Calculated properties

Task: estimate the r2SCAN result for GdRbP4O12 (P21/c).
Answer: volume 13.6 Å³/atom
In the lab, GdRbP4O12 (P21/c) shows a volume of 13.69 Å³/atom (298 K, diffraction).

Task: estimate the r2SCAN result for PaSbH2 (R-3m).
Answer: volume 14.8 Å³/atom

Task: estimate the r2SCAN result for Ti4SbN2S (P-6m2).
Answer: volume 13.3 Å³/atom

Q: What does r²SCAN+rVV10 give for GdTlNa2I6 (C2)?
A: The volume is 41.6 Å³/atom.

Task: estimate the r2SCAN result for Y3Pt2Ga9 (Immm).
Answer: volume 18.3 Å³/atom

Q: What does r2SCAN give for Al4Zn3Ca (P4/mmm)?
A: The volume is 18.4 Å³/atom.

Q: What does r²SCAN+rVV10 give for TaP4S5Cl5 (P-1)?
A: The volume is 24.9 Å³/atom.

Q: What does r2SCAN give for ZnAg2Pt5B2 (P4/mbm)?
A: The volume is 13.8 Å³/atom.

Task: estimate the r2SCAN result for UCdNa2S4 (P2/m).
Answer: volume 22.4 Å³/atom

Q: What does r2SCAN give for PuMgCaN3 (P21/m)?
A: The volume is 13.3 Å³/atom.

Q: What does r²SCAN+rVV10 give for La6BiP2Te3 (C2/m)?
A: The volume is 32.1 Å³/atom.

Q: What does r²SCAN+U give for PrFeGe2O7 (P21/c)?
A: The volume is 12.8 Å³/atom.

Task: estimate the r2SCAN result for L10 manganese aluminum.
Answer: volume 13.9 Å³/atom

Q: What does r2SCAN give for KCrO3Cl (potassium chlorochromate) (P21/c)?
A: The volume is 18.9 Å³/atom.
In experiments on it, the volume is 19.11 Å³/atom (293 K, diffraction).

Task: estimate the r2SCAN result for Zn2EuBaO2Se2 (P3m1).
Answer: volume 21.5 Å³/atom

Task: estimate the r2SCAN result for MoTi2S4 (C2/m).
Answer: volume 17.1 Å³/atom